CaAu2Zn5 (Immm, No. 71); DFT (PBEsol); calculated bandgap: 0.00 eV
Hf4Zr3C3N4 (Cm, No. 8), P_C (site 2 of 3), 1 out of 9; DFT (PBEsol); average DOS within approximately ±0.4 eV of the Fermi level: 0.255 states/eV per atom
YGaN2 (P3m1, No. 156); DFT (r2SCAN); a: 3.536 Å; unit-cell edge length c: 5.484 Å
stannite Cu2CdSiTe4 (I-42m, No. 121), As_Cd, 1 out of 4; DFT-LDA (remark: doubtful: it includes the strain energy of another functional's geometry); substitutional energy: 1.90 eV
PdAu2Al6 (Immm), (100) surface, 6.3 Å film; r²SCAN+SOC; surface energy: 1.37 J m-2
Ag5In2Sn2 (P-1), (001) surface, 11.2 Å film; SevenNet-l3i5 (machine-learned potential); surface energy: 0.50 J m-2
SnSi11 (P31m), neutral Si vacancy (site 5 of 5), 36-atom cell; hybrid DFT (HSE06); calculated energy gap between occupied and unoccupied states: 0.000 eV
Mo2SSeTe2 (Pm), neutral Cu interstitial, 36-atom cell; r²SCAN+rVV10; maximum host-atom displacement: 0.143 Å
GdCuS2 (P2_1/c, No. 14), (100) facet, 12.5 Å thick film; HSE12s; electron affinity χ: 3.20 eV
NaCdPS4 (I-4, No. 82), (100) facet, 12.8 Å thick film; DFT (r2SCAN); ionization potential (IP): 6.30 eV
WIr2Al8 (Immm), (001) surface, 16.5 Å film; MACE-MPA-0 (machine-learned potential); surface energy: 1.65 J m-2
α-PbO (P4/nmm), Mo substituting for Pb, 1 in 16; MS1; net spin magnetization integrated over the cell: 1.985 Bohr magnetons; largest on-site spin moment: 1.469 Bohr magnetons
Pb3ZnSTe2Se (Pm, No. 6); HSE12; E_mix (ref. Pb3ZnSTe3 and Pb3ZnSSe3, both Amm2): 11.83 meV/atom
U2N3 (P-3m1), W substituting for U, 1 in 12; hybrid DFT (HSE06); net spin magnetization integrated over the cell: 18 Bohr magnetons; largest on-site spin moment: 1.565 Bohr magnetons
Sr6IrPt (P-31c, No. 163), neutral Pt_Ir, calculated in a cell of 32 atoms; DFT (r2SCAN); mean radial displacement of the defect's first coordination shell (positive outward): 0.053 Å; maximum host-atom displacement: 0.054 Å
LiHfRhPb (F-43m, No. 216); DFT (PBEsol); optical absorption threshold at 10 per micron: 1.698 eV; reflectivity R(λ = 589 nm): 57.94 %; refractive index n (λ = 589 nm): 6.571; extinction coefficient at 589 nm: 2.274; refractive index n (λ = 193 nm): 0.974; extinction coefficient at 193 nm: 2.265
ordered Ag7Sn0.5Ge0.5 (Amm2, No. 38), neutral V_Ag (site 5 of 7), 32-atom supercell, referenced to the pure elements; PET-MAD-S 1.6 (machine-learned potential); E_form: 0.99 eV
TaRuCu2 (I4/mmm, No. 139), (100) facet, 3.6 Å thick film; hybrid DFT (HSE06); calculated bandgap: 0.00 eV
Y4InS2 (P2_1/m, No. 11), Ga_In, 1 out of 4; r²SCAN+SOC; average DOS within approximately ±0.4 eV of the Fermi level: 0.586 states/eV per atom
ordered Hf0.75Ti0.25O2 (Pm, No. 6), N_O (site 4 of 8), 1 out of 32; GW (G0W0 from r²SCAN); calculated widest gap in the density of states around E_F: 1.951 eV; calculated energy gap between occupied and unoccupied states: 1.951 eV
Fe3Al4 (I4/mmm), (100) surface, 5.9 Å film; hybrid DFT (HSE06); calculated bandgap: 0.00 eV
MgRh4Se8 (F-43m, No. 216), (001) facet, 15.6 Å thick film; DFT-LDA; E_vac − E_F: 5.60 eV
Ru2CoCuAl4, (110)-oriented slab, thickness: approx. 8 Å; DFT (PBEsol); E_vac − E_F: 4.82 eV
B2 NiAl, Pt_Al, 1 out of 16; MACE-MPA-0 (machine-learned potential); substitutional energy: 0.41 eV
Ta2AuAl (P4/mmm, No. 123), (110) facet, 6.0 Å thick film; DFT-LDA; average DOS within approximately ±0.2 eV of the Fermi level: 0.976 states/eV per atom
Cd6HgSeTe6 (R3m, No. 160), neutral V_Te (site 1 of 6), calculated in a cell of 42 atoms; hybrid DFT (HSE06); calculated widest gap in the density of states around E_F: 0.885 eV; calculated energy gap between occupied and unoccupied states: 0.885 eV
Tl2HfSe3 (P2_1/m, No. 11), (010) facet, 7.9 Å thick film; DFT-LDA; calculated smallest direct gap: 1.926 eV
UAsS (P4/nmm); PBEsol+SOC (remark: doubtful); net magnetization: 0.51 μ_B/atom [measured: saturation moment per atom 0.39 μB (4.2 K, spontaneous moment from easy-axis magnetisation)]
Zr5CSb3 (P6_3/mcm, No. 193), Ti_Zr (17-fold site), 1 out of 20; hybrid DFT (HSE06); substitutional energy: 0.76 eV
Ba2ZnS3 (Pnma, No. 62), neutral V_Zn, calculated in a cell of 48 atoms; DFT (r2SCAN); net spin magnetization integrated over the cell: 1.994 Bohr magnetons; largest on-site spin moment: 0.505 Bohr magnetons
IrAl3 (Cmcm), (010) surface, 9.5 Å film; DFT (r2SCAN); calculated bandgap: 0.00 eV
YTiNO2 (I2_12_12_1, No. 24), As_N, 1 out of 8; MS-B86bl (remark: doubtful: it includes the strain energy of another functional's geometry); substitutional energy: 4.21 eV